{"compound": "Hf5TiS6", "space_group": "P-62m", "system": "+2% biaxial strain in the (0001) plane", "method": "DFT-LDA", "cell volume per atom [Å^3/atom]": 16}
{"compound": "RbNaTiO3", "space_group": "Cmcm", "method": "DFT-LDA", "cell volume per atom [Å^3/atom]": 14}
{"compound": "Ti2W2CN", "space_group": "Imm2", "method": "r2SCAN meta-GGA", "cell volume per atom [Å^3/atom]": 12}
{"compound": "ordered Ga0.5Al0.5BSb2", "space_group": "Cm", "method": "SevenNet-0 (machine-learned potential)", "cell volume per atom [Å^3/atom]": 23}
{"compound": "AcLuO2Se", "space_group": "C2/m", "method": "GGA-PBEsol", "cell volume per atom [Å^3/atom]": 19}
{"compound": "ordered Ta0.25Nb0.75Mo", "space_group": "Pmmm", "system": "+0.8% uniaxial strain along [010]", "method": "r2SCAN meta-GGA", "cell volume per atom [Å^3/atom]": 17}
{"compound": "HfPdZn4", "space_group": "P4/mmm", "method": "GGA-PBEsol", "cell volume per atom [Å^3/atom]": 15}
{"compound": "YTiRu2", "space_group": "P4/mmm", "method": "HSE12s", "cell volume per atom [Å^3/atom]": 17}
{"compound": "SnTiTe4", "space_group": "P2/m", "system": "at 1.5 GPa", "method": "HSE06+D3(BJ)", "cell volume per atom [Å^3/atom]": 27}
{"compound": "MnOsSi4", "space_group": "P4/mmm", "method": "HSE06 hybrid DFT", "cell volume per atom [Å^3/atom]": 14}
{"compound": "LiLaOS", "space_group": "P4/nmm", "method": "GGA-PBEsol", "cell volume per atom [Å^3/atom]": 17}
{"compound": "ordered GaAs0.5Sb0.5", "space_group": "P3m1", "system": "at 2 GPa", "method": "GGA-PBEsol", "cell volume per atom [Å^3/atom]": 25}
{"compound": "TiCu5Sb", "space_group": "P4/mmm", "method": "HSE06 hybrid DFT", "cell volume per atom [Å^3/atom]": 15}
{"compound": "Ba3SiO", "space_group": "Imma", "method": "HSE06 hybrid DFT", "cell volume per atom [Å^3/atom]": 31}
{"compound": "Y3AuAl3Ge2", "space_group": "P-62m", "method": "optB88-vdW", "cell volume per atom [Å^3/atom]": 21}
{"compound": "fcc Pt", "system": "+1.5% biaxial strain in the (111) plane", "experiment": "unstrained Pt (Fm-3m): volume = 15.08 Å³/atom (diffraction)", "method": "GFN1-xTB (tight binding)", "cell volume per atom [Å^3/atom]": 17}